Computed values

r2SCAN meta-GGA gives Pd2Zr (space group I4/mmm, tetragonal) an enthalpy of formation of -0.80 eV per atom.
LAK predicts that NbIr2Ga (space group I4/mmm) (remark: doubtful: it includes the strain energy of another functional's geometry) has an enthalpy of formation of -0.67 eV per atom.
GGA-PBEsol gives Ni5Mg (space group Cmmm, orthorhombic) a polycrystalline longitudinal sound velocity of 6.016 km s⁻¹, a speed of sound (shear waves, polycrystal) of 3.267 km s⁻¹ and a ΘD (elastic) of 485.2 K.
LDA (VWN) gives Ca2AuO2Br (space group R-3m) a calculated Eg of 2.79 eV.
r2SCAN meta-GGA predicts that MoN2 (space group P63/mmc) (at 2.5 GPa) has a calculated Eg of 1.24 eV.
r2SCAN-L gives AgNi2Ru (space group R-3m, rhombohedral) (in the unit cell of CoNi2Ag) (remark: doubtful) a Fermi velocity averaged over the Fermi surface of 3.327 10⁵ m/s.
r2SCAN meta-GGA gives InGaSTe2 (space group Cc) (-1.5% biaxial strain in the (001) plane) a strain energy Es of 2.570 meV atom⁻¹ and an average of the two in-plane principal stresses (tension taken as positive) of -0.908 GPa.
HSE06 hybrid DFT gives ZnLiSbO4 (space group I-4, tetragonal) an effective mass of electrons of 0.43 mₑ.
HSE03 gives KNa2TlBr2Cl2 (space group P2/m) an effective mass of electrons of 0.76 mₑ.
HSE12 predicts that BiRbFr2F6 (space group Fm-3m, cubic) has an orientationally averaged effective hole mass (harmonic average) of 1.769 mₑ, a VRH shear modulus G of 10.16 GPa, an aggregate Young's modulus Y (VRH) of 27.05 GPa, a C11 of 56.43 GPa, a C12 of 11.85 GPa and a C44 of 5.63 GPa.
HSE06 hybrid DFT predicts that IrRu3 (space group P63/mmc) has a calculated Eg of 0.00 eV.
HSE06 hybrid DFT gives Rh2RuLaB (space group P4/mmm, tetragonal) (remark: doubtful: it includes the strain energy of another functional's geometry) an enthalpy of formation of -0.66 eV per atom.
HSE12 gives TaLuC2 (space group R-3m, rhombohedral) a cell volume per atom of 12.5 Å^3/atom.
r2SCAN meta-GGA gives Zn2NiSi (space group I4/mmm, tetragonal) an enthalpy of formation of -0.02 eV per atom.
GGA-PBEsol predicts that CuNa2RbO2 (space group Pnnm, orthorhombic) has an effective mass of electrons of 0.77 mₑ.
r2SCAN meta-GGA gives Sn3Ag6Au2Cu (space group C2/m, monoclinic) (remark: doubtful: the cell and its end members may not have kept one structure) a ΔH_mix relative to AuAg2Sn (P4/mmm) and CuAg2Sn (P4/mmm) of 5.230 meV atom⁻¹.
r2SCAN+D3(BJ) gives In3GaSe4 (space group R3m) (+1.6% uniaxial strain along [11-20], other dimensions held) an average nearest-neighbor distance of 2.602 Å, a minimum first-shell distance around Ga of 2.522 Å and a longest Ga bond length in the first coordination shell of 2.619 Å.
r2SCAN meta-GGA predicts that Sn2Rh3Sr (space group P6mm, hexagonal) has a cell volume per atom of 20.4 Å^3/atom.
r2SCAN meta-GGA gives K2ZnMgF6 (space group Fm-3m, cubic) a lowest optical-branch frequency at the BZ center (negative for an imaginary mode) of 80.82 cm-1, an ε∞ (isotropic average) of 2.126, a n∞ (orientational average) of 1.458 and a ne − no of 0.000.
rev-vdW-DF2 gives Mg2BaGe2 (space group I4/mmm, tetragonal) (in the unit cell of BaMg2Au2) a density of states within about 0.2 eV of the Fermi energy of 0.520 states/eV per atom.
GGA-PBEsol predicts that strontium titanium oxide (space group R-3, rhombohedral) (remark: without LO-TO splitting) has a highest Γ-point phonon frequency of 689 cm-1. Experiment gives SrTiO3 (cubic perovskite, Pm-3m) a highest zone-centre phonon of 546.1 cm⁻¹ (single crystal, 300 K, FTIR reflectivity).
GGA-PBEsol predicts that chalcopyrite BeGeN2 has a cell volume per atom of 9.2 Å^3/atom.
GGA-PBEsol gives CAS2 (space group P-3, trigonal) an enthalpy of formation of -3.04 eV per atom. Experimentally, CaAl2Si2O8 (anorthite, P-1) has a formation enthalpy of -4231.9 kJ/mol (298 K, calorimetry).
N12 predicts that AuLuO2 (space group P63/mmc, hexagonal) has a C13 of 101.6 GPa, a C33 of 311.7 GPa, a C44 of 12.21 GPa and a νH of 0.379.
r2SCAN+SOC predicts that Ni2FeSe4 (space group C2/m, monoclinic) (remark: doubtful) has a total magnetic moment per atom of 0.24 Bohr magnetons per atom.
GGA-PBEsol predicts that TiHfTaGe6 (space group P2) has a cell volume per atom of 16.1 Å^3/atom.
HSE06 hybrid DFT gives Ru2WNbTa2 (space group Cmmm, orthorhombic) (pressure: 20 GPa) a density of states within about 0.2 eV of the Fermi energy of 0.349 states/eV per atom.
vdW-DF3-opt1 gives rubidium hexachlorotellurate(IV) (space group I4/m, tetragonal) an enthalpy of formation of -1.50 eV per atom. As measured, Rb2TeCl6 (Fm-3m) has a formation enthalpy of -1237 kJ/mol (single crystal, 298 K).
PET-OMat-S (machine-learned potential) predicts that BeHg2Zn2Te5 (space group R3m) has a lowest optical-branch frequency at the BZ center (negative for an imaginary mode) of 19.80 cm-1, a κl,avg (300 K) of 1.289 W/m-K, a κph(300 K) perpendicular to the c axis of 1.505 W/m-K, a c-axis κ_lat at 300 K of 0.857 W/m-K and a κl,avg (300 K, no isotope scattering) of 1.301 W/m-K.
MACE-MPA-0 (machine-learned potential) predicts that SrLaAsS (space group R3m) (remark: without LO-TO splitting) has a highest Γ-point phonon frequency of 204 cm-1.
DFT-LDA gives AlPt2Mg (space group P4/mmm, tetragonal) (in the unit cell of MgAu2Al) (remark: without LO-TO splitting) a highest Γ-point phonon frequency of 262 cm-1.
r2SCAN meta-GGA predicts that SnCu2Mg (space group P4/mmm, tetragonal) has an enthalpy of formation of 0.00 eV per atom.